Computed values

Compound; Space group; Case; Functional; Luminescence energy of divalent manganese [eV]
Mg10Hg2B18O39; Cm; -; a hybrid's calculation of manganese's light (HSE06 ΔSCF on r2SCAN+U's structure, scaled to measurement); 2.33
monoclinic MgBe2(PO4)2; C2/c; -; a hybrid's calculation of manganese's light (HSE06 ΔSCF on r2SCAN+U's structure, scaled to measurement); 2.34
orthorhombic Mg2GaPN4; Pmn21; -; a hybrid's calculation of manganese's light (HSE06 ΔSCF on r2SCAN+U's structure, scaled to measurement); 1.85
monoclinic CaLaLuHfO6; Pc; -; a hybrid's calculation of manganese's light (HSE06 ΔSCF on r2SCAN+U's structure, scaled to measurement); 1.98
triclinic LiMgZnBeScSe5; P1; ion: Mn2+; a hybrid's calculation of manganese's light (HSE06 ΔSCF on r2SCAN+U's structure, scaled to measurement); 1.8
SrCdB8O14; Pm; -; a hybrid's calculation of manganese's light (HSE06 ΔSCF on r2SCAN+U's structure, scaled to measurement); 2.34
Sr3La(CN2)2F5; Cm; -; a hybrid's calculation of manganese's light (HSE06 ΔSCF on r2SCAN+U's structure, scaled to measurement); 2.05
Ca2AlTaO6; P21/c; ion: Mn2+, site: Ca; a hybrid's calculation of manganese's light (HSE06 ΔSCF on r2SCAN+U's structure, scaled to measurement); 2.04
cubic MgBeAlF7; P213; -; a hybrid's calculation of manganese's light (HSE06 ΔSCF on r2SCAN+U's structure, scaled to measurement); 2.5
orthorhombic zinc metatitanate; Imma; -; a hybrid's calculation of manganese's light (HSE06 ΔSCF on r2SCAN+U's structure, scaled to measurement); 2.34
monoclinic CaPbMgWO6; P21; -; a hybrid's calculation of manganese's light (HSE06 ΔSCF on r2SCAN+U's structure, scaled to measurement); 1.58
pyrope (Mg3Al2Si3O12); -; -; a hybrid's calculation of manganese's light (HSE06 ΔSCF on r2SCAN+U's structure, scaled to measurement); 2.16
triclinic Na7Mg8Au7HfSn3Sb2O28; P1; ion: Mn2+; a hybrid's calculation of manganese's light (HSE06 ΔSCF on r2SCAN+U's structure, scaled to measurement); 1.62
cubic Lu2MgS4; Fd-3m; -; a hybrid's calculation of manganese's light (HSE06 ΔSCF on r2SCAN+U's structure, scaled to measurement); 2.31
monoclinic MgBe2S3; Cc; -; a hybrid's calculation of manganese's light (HSE06 ΔSCF on r2SCAN+U's structure, scaled to measurement); 2.04
Zn2TiGeN4; I-4; -; a hybrid's calculation of manganese's light (HSE06 ΔSCF on r2SCAN+U's structure, scaled to measurement); 1.94